formula  space group  case  functional  remark  mean atomic volume [A^3/atom]  measured
NiPtGeSi  Pmn21  -  GGA-PBEsol  -  14.1  -
monoclinic WP2  -  -  PET-OMAD-S (machine-learned potential)  -  14.5  volume = 14.60 Å³/atom (diffraction)
SnO2  P42/nmc  -  optB88-vdW  -  12.2  SnO2 (P42/mnm): volume = 11.91 Å³/atom (diffraction)
CeB3C3  R3m  (0001)-plane biaxial strain: +1.5%  CHGNet 0.3.0 (machine-learned potential)  doubtful: it relaxed to a cell whose proportions differ from the given one's by over 8%  9.6  -
WTiGe2  Pmm2  uniaxial strain ∥ [001]: -1.5%  PET-MAD-S 1.6 (machine-learned potential)  -  15.6  -
Ga5AlAs6  P3m1  -  GGA-PBEsol  -  22.7  -
Na6PBi  P-6m2  -  PET-MAD-S 1.6 (machine-learned potential)  -  26.8  -
HfSiC2  Pm  -  GGA-PBE  -  12.4  -
InBi  R-3m  -  r²SCAN  -  29.5  InBi (P4/nmm): volume = 29.88 Å³/atom (diffraction)
AgAlMo2O8  P2  (001)-plane biaxial strain: -1.5%  GGA-PBE  -  11.3  -
FePt3  P4/mmm  -  GGA-PBEsol  -  14.4  FePt3 (Pm-3m): volume = 14.42 Å³/atom (diffraction)
NbReS2Se2  P3m1  -  PBE+D3(BJ)  -  18.9  -
GaAl2N3  Immm  +2% biaxial strain in the (001) plane  GGA-PBE  -  9.2  -
β-Si3N4  P63/m  (0001)-plane biaxial strain: +1%  GGA-PBE  -  10.8  unstrained Si3N4 (P63/m): volume = 10.39 Å³/atom (150 K, diffraction)
Si2CGe  Pmm2  -  PET-OMAD-S (machine-learned potential)  -  15.4  -
alpha-quartz SiO2  P3221  -  Vashishta (force field)  -  12.6  volume = 12.56 Å³/atom (298 K, diffraction)
YLuO3  P3m1  (0001)-plane biaxial strain: +2.4%  revTPSS  -  13.2  -
IrPtO4  Cmmm  -2% uniaxial strain along [100]  GGA-PBE  -  11.0  -
monoclinic ZrO2  -  (001)-plane biaxial strain: -1.5%  rigid-ion Morse (force field)  -  11.7  unstrained ZrO2 (P21/c): volume = 11.73 Å³/atom (298 K, diffraction)
MgSiAs2  R-3m  (0001)-plane biaxial strain: +3%  GGA-PBEsol  -  19.3  -
Pb2SSe  R-3m  -  GGA-PBE  -  28.4  -
W4S7Se  Pm  -  PET-OMAD-S+D3(BJ) (machine-learned potential)  -  16.8  -
Hf2ZrTiO8  P-4m2  (001)-plane biaxial strain: +2.4%  DFT-LDA  -  13.2  -
ZnTiCTe  R3m  -  GGA-PBE  -  19.8  -